DFT results

Formula; Symmetry; Functional; V/N [Å³ per atom]; lab value
Mg3ZnO4; Pm-3m; revPBE; 10; -
baddeleyite (ZrO₂); -; PET-OMAD-S+D3(BJ) (machine-learned potential); 11; volume = 11.88 Å³/atom (diffraction)
HfZrSiN₄; I2₁2₁2₁; PBE; 13; -
ZrTa3C4; P21/m; r²SCAN; 12; -
Cs2KTeH; P4/mmm; PET-OMat-S (machine-learned potential); 39; -
ordered CoGe₀.₄Si₀.₆; C2/m; PBEsol; 11; -
rock-salt PbSe; Fm-3m; GFN1-xTB (tight binding); 26; volume = 28.45 Å³/atom (120 K, diffraction)
ordered In₀.₂₅Ga₀.₂₅Al₀.₅P₀.₇₅As₀.₂₅; Ima2; PET-OMAD-S (machine-learned potential); 22; -
ZrSnTe₄; P2/m; PBE+D3(BJ); 30; -
ordered GeS₀.₅Te₀.₅; R3m; PBEsol; 23; -
Cu₄AgAl; Pm; PBE; 13; -
rosiaite (PbSb₂O₆); -; MACE-MPA-0 (machine-learned potential); 15; volume = 14.49 Å³/atom (diffraction)
LiAuI₄; P2₁/c; MACE-MPA-0+D3(BJ) (machine-learned potential); 32; volume = 33.09 Å³/atom (diffraction)
Cd2Mg3ZnO6; Cm; RPBE; 14; -
ordered CaSi₀.₂₅Ge₁.₇₅; R3m; PET-OMat-S (machine-learned potential); 24; -
Al3PAs2; I-4m2; PET-OMAD-S (machine-learned potential); 22; -
Ti₂Nb₂C₃N; I4/mmm; PBEsol; 10; -
Hg4SeTe2S; Pm; PET-OMat-S (machine-learned potential); 33; -
CaTi₂O₄; Cmcm; PBE; 11; volume = 10.87 Å³/atom (diffraction)
delafossite CuInO₂; R3̄m; PET-OMAD-S+D3(BJ) (machine-learned potential); 13; volume = 13.60 Å³/atom (diffraction)
PdPt₂Ni₃Ge₂Si; Pm; PBE; 14; -
SnSi₂Ge₃; Cm; PBE; 24; -
Al₅InPAs₅; Pm; PBEsol; 23; -
ordered PbS₀.₅Se₀.₅; P4/nmm; PBEsol; 27; -
ordered Ta₀.₅Nb₀.₅; R3̄m; PBEsol; 18; -
Ti₃NiSi₄; Pm; r²SCAN; 14; -
V₂CO; R3̄m; PET-OMat-S (machine-learned potential); 10; -
ZrWSi; P6̄2m; r²SCAN; 17; -
ZrS₃; P2₁/m; PBE+D3(BJ); 20; -
Au2AgSn; P-6m2; PET-OMAD-S (machine-learned potential); 21; -
ordered Si₁.₅Ge₀.₅N₂O; P1; LDA; 12; -
ordered Ta₀.₅Nb₀.₅C; P4/mmm; PBE; 11; -